First-principles data

| Compound | Space group | System | Method | Remark | Result | measured |
|---|---|---|---|---|---|---|
| CaMn2P2 | I4/mmm, #139 | magnetic moments reversed on every other (110) plane | r2SCAN | - | DOS within ~0.4 eV of EF 0.455 states/eV per atom; largest local magnetic moment (spin contribution) 2.663 μ_B | CaMn2P2 (P-3m1): ordered moment = 4.2 μB (single crystal, for Mn, 6 K, single-crystal neutron diffraction) |
| PtCo4Ni3 | Pmm2, #25 | ε_biax = -2% in the (010) plane | HSE06 | doubtful: the cells may be in different spin or electronic states, so their differences needn't come from the stated change | magnetic moment per atom 1.31 μB per atom | - |
| Co2B | I4/mcm, #140 | +0.5% uniaxial strain parallel to [110] | PBEsol | - | DOS within ~0.2 eV of EF 1.058 states/eV per atom; spin polarization around the Fermi energy -49.35 %; largest local magnetic moment (spin contribution) 0.958 μ_B; strain energy per atom 0.215 meV/atom; uniaxial stress σ (positive in tension) 1.495 GPa | unstrained Co2B (tetragonal I4/mcm): ordered moment = 0.76 μB (for Co, magnetization) |
| Ba2BiTaO6 | C2/m | +1% uniaxial strain along [100] | PBEsol | without LO-TO splitting | highest-frequency Γ mode without LO–TO splitting 759 cm-1 | - |